Calculated properties

Q: What does PBE give for a thin (101)-oriented layer of MnFe (parent-cubic {111} orientation, thickness of about 8 Å, with replacement of the outermost manganese by cobalt) (remark: doubtful)?
A: The spin polarisation near the Fermi level is -0.96 % and the largest spin moment on one atom is 1.979 μB.

Task: estimate the MACE-MPA-0 (machine-learned potential) result for BaLaFe2O6 (space group Fm-3m).
Answer: volume 12.6 Å³/atom

Q: What does PBEsol give for monoclinic CoGe(100) surface (space group C2/m) (thickness t = 11.6 Å)?
A: The work function is 4.28 eV.

Task: estimate the PW91 result for ordered Al0.75In0.25As (space group P-43m).
Answer: volume 24.8 Å³/atom

Q: What does PBE give for L12 Zr3Al(111) surface (thickness t = 10.1 Å)?
A: The work function is 4.09 eV.

Q: What does PBE give for the (111) surface of Au (space group Fm-3m) (18.8 Å film)?
A: The work function is 5.13 eV.
As measured, it has a work function of 5.5 eV ((111) face, two-photon photoemission).

Task: estimate the PBEsol result for K4ZnAs2 (space group R-3m).
Answer: lattice constant a 5.668 Å and lattice constant c 26.65 Å
In experiments on K4ZnAs2 (R-3m), a = 5.753, c = 26.866 Å (293 K, diffraction structure refinement).

Task: estimate the r2SCAN result for WGeSi(010) surface (space group Fmm2) (thickness t = 20.9 Å).
Answer: density of states within about 0.2 eV of the Fermi level 0.400 states/eV per atom

Task: estimate the MACE-MPA-0 (machine-learned potential) result for D023 HfAl3.
Answer: formation energy -0.39 eV/atom
Experimentally, it has a formation enthalpy of -148 kJ/mol (powder, 300 K, high-temperature direct drop calorimetry).

Q: What does PBE give for Al3FeCo2Ni2 (space group I4mm)?
A: The magnetic moment is 0.64 μB/atom.

Q: What does PBE give for the (001) surface of FeB-type MnB (space group Pnma) (6.2 Å film)?
A: The surface energy is 3.26 J/m2.

Task: estimate the PBEsol result for PdNi5 (space group C2/m).
Answer: density of states within about 0.4 eV of the Fermi level 1.486 states/eV per atom, spin polarisation near the Fermi level -65.91 % and largest spin moment on one atom 0.739 μB

Q: What does PBE give for N substituting for O (site 1 of 2) in Li2TaNbO6 (space group R3) (substituted fraction x = 1/24)?
A: The net spin moment of the cell is 0.999 μB and the largest spin moment on one atom is 0.494 μB.

Q: What does PBEsol give for N substituting for C (site 2 of 2) in 4H-SiC (space group P63mc) (1 in 16) (remark: doubtful)?
A: The net spin moment of the cell is 0.182 μB and the largest spin moment on one atom is 0.011 μB.

Q: What does HSE06 give for columbite-type SnO2(100) surface (thickness t = 9.6 Å)?
A: The electron affinity is 6.72 eV.
In the lab, SnO2 (P42/mnm) shows an electron affinity of 4.8 eV.

Task: estimate the r2SCAN+D3(BJ) result for P substituting for O in AlOCl (space group Pmmn) (substituted fraction x = 1/8).
Answer: lattice constant a 3.131 Å, lattice constant b 3.828 Å, lattice constant c 7.739 Å, mean distance from the doped site to its 4 nearest neighbours 2.381 Å and change in volume per atom 5.733 %

Q: What does PBE+D3(BJ) give for TiBr4 (space group C2/c)?
A: The hole mass (harmonic mean over directions) is 0.915 m_e.

Q: What does r2SCAN give for a neutral Si vacancy (next to 6 Co, 1 Ni and 6 Si) in Co3NiSi4 (space group R3) (supercell size: 32 atoms, reference: pure elements) (remark: doubtful: it includes the strain energy of another functional's geometry)?
A: The formation energy is 1.36 eV.

Q: What does PBEsol give for a neutral Na vacancy in NaCrO2 (space group C2/m) (32-atom supercell)?
A: The mean outward shift of the defect site's first shell of neighbours is 0.046 Å and the largest shift of a host atom is 0.126 Å.

Q: What does PBEsol give for a neutral Y vacancy in Be2YNbSi2 (space group P-3m1) (supercell size: 24 atoms, reference: pure elements) (remark: doubtful: it includes the strain energy of another functional's geometry)?
A: The formation energy is 5.50 eV.

Q: What does HSEsol give for GeSi2N4 (space group P21/m)?
A: The theoretical widest gap near the Fermi level is 5.233 eV and the theoretical gap between filled and empty levels is 5.233 eV.

Task: estimate the TPSS result for Ta5Si3 (space group Fmmm).
Answer: density of states within about 0.4 eV of the Fermi level 0.371 states/eV per atom

Task: estimate the PBEsol result for Pd substituting for Co in CoSb3 skutterudite (substituted fraction x = 1/8) (remark: doubtful).
Answer: net spin moment of the cell 0.210 μB and largest spin moment on one atom 0.036 μB

Task: estimate the r2SCAN+rVV10 result for RuNiGe2(100) surface (space group P21) (thickness t = 14.3 Å).
Answer: density of states at the Fermi level 0.373 states/eV per atom